Simulation summary

When Cs<sub>2</sub>HgF<sub>4</sub> (I4/mmm, #139) is calculated with r²SCAN (remark: without LO-TO splitting), the maximum zone-center phonon frequency (no LO-TO splitting) is 338 cm⁻¹.
When NaAuTe (Cmcm, #63) is calculated with r²SCAN (remark: without LO-TO splitting), the maximum zone-center phonon frequency (no LO-TO splitting) is 186 cm⁻¹.
When NaHoTi2O6 (P21/m) is calculated with r²SCAN (remark: without LO-TO splitting), the maximum zone-center phonon frequency (no LO-TO splitting) is 811 cm⁻¹.
When CsHfF5 (C2/m) is calculated with r²SCAN (remark: without LO-TO splitting), the maximum zone-center phonon frequency (no LO-TO splitting) is 605 cm⁻¹.
When bismuth oxyselenide (P-3, #147) is calculated with r²SCAN (remark: without LO-TO splitting), the maximum zone-center phonon frequency (no LO-TO splitting) is 540 cm⁻¹.
Measurements on GeO2 (rutile-type, P42/mnm) find a highest zone-centre phonon of 873 cm⁻¹ (300 K, micro-Raman spectroscopy). We ran r²SCAN on alpha-cristobalite germania (remark: without LO-TO splitting) and found that its maximum zone-center phonon frequency (no LO-TO splitting) is 947 cm⁻¹.
We ran r²SCAN on NaBCl4 (I-42m) (remark: without LO-TO splitting) and found that its maximum zone-center phonon frequency (no LO-TO splitting) is 655 cm⁻¹.
We ran HSE on CsCuO<sub>2</sub> (Cmcm, #63) (remark: without LO-TO splitting) and found that its maximum zone-center phonon frequency (no LO-TO splitting) is 700 cm⁻¹.